- Sr$_{3}$ZrRuO$_{7}$ (space group I4mm, #107): SevenNet-l3i5 (machine-learned potential) elastic stiffness c44 53.34 GPa, ν$_{H}$ 0.290, longitudinal wave speed c$_{L}$ in a polycrystal 6.405 km s⁻¹, transverse sound velocity v$_{t}$ of the polycrystalline aggregate 3.481 km s⁻¹, Θ$_{D}$ (elastic) 473.3 K
- Ta$_{4}$Nb$_{3}$C$_{7}$ (space group R$\bar{3}$m, #166): PET-MAD-S 1.6 (machine-learned potential) elastic stiffness c44 191.3 GPa
- Zn$_{2}$SnSiO$_{6}$ (space group R3, #146): rigid-ion Morse (force field) elastic stiffness c44 41.58 GPa, ν$_{H}$ 0.313, longitudinal wave speed c$_{L}$ in a polycrystal 6.381 km s⁻¹, transverse sound velocity v$_{t}$ of the polycrystalline aggregate 3.327 km s⁻¹, Θ$_{D}$ (elastic) 512.3 K
- ordered InP$_{0.5}$As$_{0.5}$ (space group P$\bar{4}$m2, #115): SevenNet-l3i5+D3(BJ) (machine-learned potential) elastic stiffness c44 32.39 GPa, ν$_{H}$ 0.300, H$_{V}$ (empirical estimate) 4.224 GPa, longitudinal wave speed c$_{L}$ in a polycrystal 4.357 km s⁻¹, transverse sound velocity v$_{t}$ of the polycrystalline aggregate 2.331 km s⁻¹, Θ$_{D}$ (elastic) 258.2 K
- GeSi$_{5}$ (space group I$\bar{4}$m2, #119): PET-OMat-S (machine-learned potential) elastic stiffness c44 69.82 GPa
- GaBP2 (space group P-4m2): DFT-LDA elastic stiffness c44 100.8 GPa, ν$_{H}$ 0.225, H$_{V}$ (empirical estimate) 12.66 GPa, longitudinal wave speed c$_{L}$ in a polycrystal 7.828 km s⁻¹, transverse sound velocity v$_{t}$ of the polycrystalline aggregate 4.666 km s⁻¹, Θ$_{D}$ (elastic) 618.6 K
- ScCu$_{2}$GaO$_{4}$ (space group P$\bar{3}$m1, #164): MACE-MPA-0+D3(BJ) (machine-learned potential) elastic stiffness c44 19.93 GPa, ν$_{H}$ 0.355, longitudinal wave speed c$_{L}$ in a polycrystal 5.967 km s⁻¹, transverse sound velocity v$_{t}$ of the polycrystalline aggregate 2.831 km s⁻¹, Θ$_{D}$ (elastic) 413.1 K
- Ti$_{3}$Ir$_{3}$GeSi$_{2}$ (space group P$\bar{6}$2m, #189): PET-OMat-S (machine-learned potential) elastic stiffness c44 83.44 GPa, ν$_{H}$ 0.321, longitudinal wave speed c$_{L}$ in a polycrystal 5.432 km s⁻¹, transverse sound velocity v$_{t}$ of the polycrystalline aggregate 2.789 km s⁻¹, Θ$_{D}$ (elastic) 377.0 K
- ordered Ta$_{0.5}$Nb$_{0.5}$C (space group P$\bar{6}$, #174): PET-MAD-S 1.6 (machine-learned potential) elastic stiffness c44 156.8 GPa, ν$_{H}$ 0.269, longitudinal wave speed c$_{L}$ in a polycrystal 6.751 km s⁻¹, transverse sound velocity v$_{t}$ of the polycrystalline aggregate 3.798 km s⁻¹, Θ$_{D}$ (elastic) 546.9 K
- fcc La (space group Fm$\bar{3}$m, #225): optB88-vdW elastic stiffness c44 22.36 GPa, ν$_{H}$ 0.276, longitudinal wave speed c$_{L}$ in a polycrystal 2.772 km s⁻¹, transverse sound velocity v$_{t}$ of the polycrystalline aggregate 1.541 km s⁻¹, Θ$_{D}$ (elastic) 154.9 K; vs lab value: C44 = 18 GPa (fcc), Poisson's ratio = 0.28 (fcc, polycrystal, derived from measured elastic moduli), Debye temperature = 142 K (β, low temperature limit); La (P63/mmc): transverse speed of sound = 1.486 km/s (293 K); La (α, P63/mmc): longitudinal speed of sound = 2770 m/s
- AgAuCuSn (space group P3m1, #156): PET-MAD-S 1.6 (machine-learned potential) elastic stiffness c44 3.86 GPa, ν$_{H}$ 0.482, longitudinal wave speed c$_{L}$ in a polycrystal 3.008 km s⁻¹, transverse sound velocity v$_{t}$ of the polycrystalline aggregate 0.557 km s⁻¹, Θ$_{D}$ (elastic) 72.30 K
- TiSiC$_{2}$ (space group P3m1, #156): PET-MAD-S 1.6 (machine-learned potential) elastic stiffness c44 76.34 GPa, ν$_{H}$ 0.258, longitudinal wave speed c$_{L}$ in a polycrystal 9.554 km s⁻¹, transverse sound velocity v$_{t}$ of the polycrystalline aggregate 5.458 km s⁻¹, Θ$_{D}$ (elastic) 795.7 K
- ZrMoN$_{2}$ (space group P$\bar{6}$m2, #187): MACE-MPA-0 (machine-learned potential) (remark: doubtful: it relaxed to a cell whose proportions differ from the given one's by over 8%) elastic stiffness c44 116.2 GPa, ν$_{H}$ 0.324, longitudinal wave speed c$_{L}$ in a polycrystal 6.526 km s⁻¹, transverse sound velocity v$_{t}$ of the polycrystalline aggregate 3.332 km s⁻¹, Θ$_{D}$ (elastic) 497.1 K
- ScTi$_{6}$Sn$_{6}$ (space group P6/mmm, #191): SevenNet-0 (machine-learned potential) elastic stiffness c44 35.66 GPa, ν$_{H}$ 0.370, longitudinal wave speed c$_{L}$ in a polycrystal 4.295 km s⁻¹, transverse sound velocity v$_{t}$ of the polycrystalline aggregate 1.951 km s⁻¹, Θ$_{D}$ (elastic) 237.8 K
- ordered In$_{0.6}$Al$_{0.4}$P (space group R3m, #160): PET-OMat-S (machine-learned potential) elastic stiffness c44 32.04 GPa, ν$_{H}$ 0.274, H$_{V}$ (empirical estimate) 5.397 GPa, longitudinal wave speed c$_{L}$ in a polycrystal 5.484 km s⁻¹, transverse sound velocity v$_{t}$ of the polycrystalline aggregate 3.060 km s⁻¹, Θ$_{D}$ (elastic) 351.3 K
- Sr2CrVO6 (space group P4/mmm): PET-OMat-S (machine-learned potential) (remark: not the ground state) elastic stiffness c44 100.5 GPa, ν$_{H}$ 0.217, longitudinal wave speed c$_{L}$ in a polycrystal 7.279 km s⁻¹, transverse sound velocity v$_{t}$ of the polycrystalline aggregate 4.376 km s⁻¹, Θ$_{D}$ (elastic) 631.3 K
- In$_{7}$CCl$_{12}$ (space group R$\bar{3}$, #148): PET-MAD-S 1.6 (machine-learned potential) elastic stiffness c44 7.89 GPa
- TiSn$_{2}$S$_{4}$Se$_{2}$ (space group P$\bar{3}$m1, #164): PET-MAD-S 1.6+D3(BJ) (machine-learned potential) elastic stiffness c44 10.28 GPa, ν$_{H}$ 0.249
- face-centered cubic Rh: revPBE elastic stiffness c44 177.4 GPa; vs lab value: C44 = 184 GPa (single crystal)
- PbGe (space group P6$_{3}$mc, #186): SevenNet-l3i5 (machine-learned potential) elastic stiffness c44 4.37 GPa, ν$_{H}$ 0.441, longitudinal wave speed c$_{L}$ in a polycrystal 2.366 km s⁻¹, transverse sound velocity v$_{t}$ of the polycrystalline aggregate 0.770 km s⁻¹, Θ$_{D}$ (elastic) 81.08 K
- CoZnO2 (space group P-6m2): rigid-ion Morse (force field) (remark: doubtful: it relaxed to a cell whose proportions differ from the given one's by over 8%) elastic stiffness c44 91.93 GPa, ν$_{H}$ 0.357, longitudinal wave speed c$_{L}$ in a polycrystal 5.901 km s⁻¹, transverse sound velocity v$_{t}$ of the polycrystalline aggregate 2.785 km s⁻¹, Θ$_{D}$ (elastic) 419.9 K
- bcc Mo: GGA-PBEsol elastic stiffness c44 109.8 GPa; vs lab value: C44 = 110 GPa (single crystal, 293 K, ultrasonic)
- α-Al: GGA-PBEsol elastic stiffness c44 37.89 GPa, ν$_{H}$ 0.321, longitudinal wave speed c$_{L}$ in a polycrystal 6.801 km s⁻¹, transverse sound velocity v$_{t}$ of the polycrystalline aggregate 3.495 km s⁻¹, Θ$_{D}$ (elastic) 460.7 K; vs lab value: C44 = 28.5 GPa (single crystal, 293 K, ultrasonic), Poisson's ratio = 0.345 (isotropic), longitudinal speed of sound = 6.26 km/s (293 K, isotropic solid), transverse speed of sound = 3.04 km/s (298 K), Debye temperature = 395 K (from electrical resistivity)
- In$_{3}$Al$_{2}$As$_{2}$Sb$_{3}$ (space group R3m, #160): PET-OMAD-S (machine-learned potential) elastic stiffness c44 21.11 GPa
- PdPtNi$_{6}$ (space group P4/mmm, #123): PET-OMat-S (machine-learned potential) elastic stiffness c44 113.4 GPa
- TiPtS$_{4}$ (space group P$\bar{3}$m1, #164): optB88-vdW elastic stiffness c44 17.00 GPa, ν$_{H}$ 0.233
- ordered In$_{0.5}$Ga$_{0.5}$P (space group R3m, #160), lattice fixed to that of InGaAs$_{2}$: GGA-PBEsol elastic stiffness c44 32.64 GPa, ν$_{H}$ 0.165, longitudinal wave speed c$_{L}$ in a polycrystal 4.686 km s⁻¹, transverse sound velocity v$_{t}$ of the polycrystalline aggregate 2.968 km s⁻¹, Θ$_{D}$ (elastic) 330.4 K
- AuAgPb$_{2}$ (space group Fm$\bar{3}$m, #225): GGA-PBE elastic stiffness c44 12.00 GPa, ν$_{H}$ 0.447
- face-centered cubic Ir: AM05 elastic stiffness c44 288.1 GPa, ν$_{H}$ 0.239, longitudinal wave speed c$_{L}$ in a polycrystal 5.624 km s⁻¹, transverse sound velocity v$_{t}$ of the polycrystalline aggregate 3.292 km s⁻¹, Θ$_{D}$ (elastic) 451.3 K; vs lab value: C44 = 256 GPa (fcc, 298 K), Poisson's ratio = 0.26, longitudinal speed of sound = 5380 m/s (fcc, 293 K), transverse speed of sound = 3.14 km/s (cubic, 0 K), Debye temperature = 420 K (cubic)
- Ni2ZnSi (space group Fm-3m), on the lattice of Ni2ZnGe: GGA-PBEsol elastic stiffness c44 65.41 GPa, largest local magnetic moment (spin contribution) 0.000 μ_B, ν$_{H}$ 0.383, longitudinal wave speed c$_{L}$ in a polycrystal 5.214 km s⁻¹, transverse sound velocity v$_{t}$ of the polycrystalline aggregate 2.267 km s⁻¹, Θ$_{D}$ (elastic) 335.6 K
- Cr4VN5 (space group R-3m): PET-OMat-S (machine-learned potential) elastic stiffness c44 148.3 GPa, ν$_{H}$ 0.273, longitudinal wave speed c$_{L}$ in a polycrystal 7.957 km s⁻¹, transverse sound velocity v$_{t}$ of the polycrystalline aggregate 4.444 km s⁻¹, Θ$_{D}$ (elastic) 713.9 K
- β-Sn$_{3}$N$_{4}$ (space group P6$_{3}$/m, #176): PET-MAD-S 1.6 (machine-learned potential) elastic stiffness c44 31.28 GPa